Computed values

| crystal | space group | system | functional | remark | result | experiment |
|---|---|---|---|---|---|---|
| tetragonal Al2O5Si | I41/amd | - | r2SCAN | - | modulus of rigidity 120 GPa; E 305 GPa | Al2O5Si (sillimanite, Pnma): shear modulus = 91.5 GPa (single crystal, 298 K, isotropic average), Young's modulus = 235.9 GPa |
| tetragonal BeCl2GeS2 | I41/a | - | HSE06 | - | calculated smallest valence-to-conduction band separation at the same k-point 4.12 eV | - |
| zincblende CdTe | - | - | r2SCAN | - | calculated Kane energy parameter of the lowest vertical band-to-band transition 12.53 eV | - |
| SiC | Pa-3 | - | r²SCANh | - | calculated smallest valence-to-conduction band separation at the same k-point 2.21 eV; calculated density 3.36 g/cm3; formation energy with respect to competing phases 519 meV/atom | SiC (3C, F-43m): smallest direct gap = 6.0 eV (298 K); SiC (hexagonal, P63mc): density = 3.21 g/cm³ (293 K) |
| monoclinic Er2HfS5 (151) surface | C2/m | - | r²SCAN+rVV10 | - | surface energy 0.7 J/m² | - |
| monoclinic Ge2Lu4O12Sn | C2/m | temperature: 300 | r2SCAN | - | max. principal κ_L (300 K, BTE, r2SCAN) 13.78 W m⁻¹ K⁻¹; r2SCAN-BTE orientationally averaged lattice thermal conductivity at room temperature in the isotopically pure limit 12.73 W m⁻¹ K⁻¹; proportion of heat-carrying phonon scattering due to four-phonon interactions in an r2SCAN BTE calculation at room temperature 2.7 %; phonon mean free path at 50% cumulative lattice thermal conductivity at room temperature (BTE, r2SCAN) 99.3 nm; r2SCAN phonon thermal conductivity in the a direction at room temperature from Boltzmann transport theory 12.56 W m⁻¹ K⁻¹; b-axis lattice thermal conductivity at room temperature from the Boltzmann transport equation with r2SCAN 13.78 W m⁻¹ K⁻¹ | - |
| VO(OH) | R3m | - | r²SCAN+rVV10 | - | V/N 9 Å^3/atom | - |
| trigonal Al4Co2O9 | P-3c1 | - | r2SCAN | - | K_0 261 GPa | - |
| rhombohedral BO3W | R-3c | temperature: 300, grain: 20 | r²SCAN+U | without scattering by spins | phonon thermal conductivity κ_ph in the direction where it is highest, from the Boltzmann equation with r2SCAN+U at room temperature 36.09 W m⁻¹ K⁻¹; average lattice thermal conductivity of the isotopically pure crystal at room temperature (BTE, r2SCAN+U) 36.05 W m⁻¹ K⁻¹; κ_ph,a (300 K, r2SCAN+U BTE) 36.09 W m⁻¹ K⁻¹; lattice thermal conductivity along the b axis at room temperature (BTE, r2SCAN+U) 36.09 W m⁻¹ K⁻¹; phonon thermal conductivity in the c direction at room temperature from the BTE with r2SCAN+U force constants 33.54 W m⁻¹ K⁻¹ | - |
| trigonal CaN2Zn2 (10-11) surface | P-3m1 | - | r2SCAN | - | surface energy 1.2 J/m² | - |
| tetragonal BrLaO | P4/nmm | - | DD-r²SCANH with spin-orbit coupling | - | excess of the smallest direct bandgap over the fundamental bandgap at the DD-r2SCANH level 0.00 eV | - |
| Mg2HgTe3 | I-4m2 | - | r2SCAN | - | calculated density 5.09 g/cm3; formation energy with respect to competing phases 10 meV/atom; cohesive energy 2.55 eV per atom | - |
| In3O4 | Fd-3m | - | PBEsol | - | electron-phonon-coupling-weighted log-average phonon energy 13.4 meV; defect-free London length λ_L 104 nm; superconducting coherence length in the clean limit 9 nm; superconducting gap variation over the Fermi surface 23 %; twice the first moment of the Eliashberg function α²F(ω) 645 meV² | - |
| cubic RaTe | Fm-3m | - | HSE06 | - | N_v*K* for holes (HSE06) 2.4; hole mass m_h along the lowest-mass direction with the HSE06 hybrid functional 0.59 m₀; HSE06 hole effective mass along the heaviest direction 0.59 m₀; smallest HSE06 direct gap between the top two valence bands near the band edge 0.00 eV; assured p-type complexity factor at the HSE06 level 2.4; assured hole density-of-states effective mass (HSE06) 1.06 m₀ | - |
| hexagonal CoNaO2 | P63mc | - | r²SCAN+U | - | κ_ph,a (300 K, r2SCAN+U BTE) 48.58 W m⁻¹ K⁻¹; lattice thermal conductivity along the b axis at room temperature (BTE, r2SCAN+U) 48.58 W m⁻¹ K⁻¹; phonon thermal conductivity in the c direction at room temperature from the BTE with r2SCAN+U force constants 10.70 W m⁻¹ K⁻¹; phonon thermal conductivity κ_ph in the direction where it is highest, from the Boltzmann equation with r2SCAN+U at room temperature 48.58 W m⁻¹ K⁻¹; MFP above which phonons contribute half of κ_L at room temperature from the Boltzmann transport equation with r²SCAN+U 34.5 nm; average lattice thermal conductivity of the isotopically pure crystal at room temperature (BTE, r2SCAN+U) 35.99 W m⁻¹ K⁻¹ | CoNaO2 (R-3m): thermal conductivity = 37 W/(m K) (in the basal plane, 300 K) |
| triclinic H8SiBC4N | P-1 | - | r²SCAN+D4 | - | formation energy 0.0 eV per atom | - |